Compound  Space group  System  Functional  Remark  Mean atomic volume [Å³/atom]  expt.
ZrMoTiTe₆ (zirconium molybdenum titanium telluride)  R3, #146  -  r2SCAN+rVV10  -  28.3  -
Ge₅C₃  P-4m2, #115  -  PBEsol  -  14.8  -
Mg2Cd2Zn2Se3S3  P1  -  HSE06  -  24.3  -
AlB3N4  P-4m2  -  PBEsol  -  6.9  -
CdHg5Se2Te4  Cm  -  PBEsol  -  32.5  -
CsO₄I  F-43m, #216  -  PBEsol  -  24.9  CsO4I (Pnma): volume = 21.20 Å³/atom (diffraction)
CaNi₂PdZn₂ intermetallic  P-3m1, #164  -  PBEsol  -  15.6  -
CdB (cadmium boride)  R-3m, #166  -  rev-vdW-DF2  doubtful: it relaxed to a cell whose proportions differ from the given one's by over 8%  14.2  -
BaPdAs (barium palladium arsenide)  P-6m2, #187  -  r2SCAN  -  26.2  -
Sr2BaIn  P4mm  -  r2SCAN+SOC  -  47.3  -
Ag₂ScGaSSe₃  P1, #1  -  HSE06  -  25.6  -
ZrVSb (zirconium vanadium antimonide)  I4/mmm, #139  -  PBEsol  -  19.0  -
L12 TiPt₃  -  +2% uniaxial strain parallel to [111]  optB86b-vdW  -  15.3  unstrained TiPt3 (Pm-3m): volume = 14.80 Å³/atom (diffraction)
Pd₄PtAg₄ intermetallic  I4/mmm, #139  -  PBEsol  -  15.4  -
CaMgRh2N2  P4/mmm  -  SevenNet-l3i5 (machine-learned potential)  -  14.4  -
NiPdAu₂Sn₈ intermetallic  I4/mmm, #139  -  HSEsol  -  22.5  -